crystal	symmetry	system	lab value	functional	remark	heat of formation [eV per atom]
Cu₅PS₄Cl₂	Amm2	-	-	LDA	doubtful: it includes the strain energy of another functional's geometry	-0.43
Ge₆SSe₄Te	Cm	-	-	PET-OMAD-S (machine-learned potential)	-	-0.22
HfNi3	Pmmn	-	HfNi3 (P63/mmc): formation enthalpy -200 kJ/mol	r²SCAN	-	-0.44
BaAgCuBi2	P4/nmm	-	-	LDA	-	-0.39
Ba2Ag4In3Ga	P-4m2	-	-	PET-OMat-S (machine-learned potential)	doubtful: it relaxed to a cell whose proportions differ from the given one's by over 8%	-0.28
Ge2Sb2Se5	P-3m1	P-3m1 order with 14% unlike pairs	-	r²SCAN+rVV10	-	-0.21
MoTlF6	Fm-3m	-	-	PBEsol	-	-2.36
V₃C	Pmmn	-	-	AM05	doubtful: it includes the strain energy of another functional's geometry	-0.35
BeHgGeSe₄	I-4	-	-	HSE06	-	-0.47
Ti2ReGa2	P4/mbm	-	-	SCAN	doubtful: it includes the strain energy of another functional's geometry	-0.50
DyInCu₃Au	R3m	-	-	GAM	doubtful: it includes the strain energy of another functional's geometry	-0.18
Sr2RuPd3Ga4	P-4m2	-	-	PET-OMat-S (machine-learned potential)	-	-0.61
Ti3NbRu3Co	P4mm	-	-	HSE06	doubtful: it includes the strain energy of another functional's geometry	-0.79
Fe₂InSi	P4/mmm	ferromagnetically ordered	-	r²SCAN	doubtful: it relaxed to a cell whose proportions differ from the given one's by over 8%	0.13
Zn₂Sr	Fd-3m	-	-	PBEsol	-	-0.15
Ir2TiCuAl2	P4mm	-	-	PET-OMat-S (machine-learned potential)	-	-0.45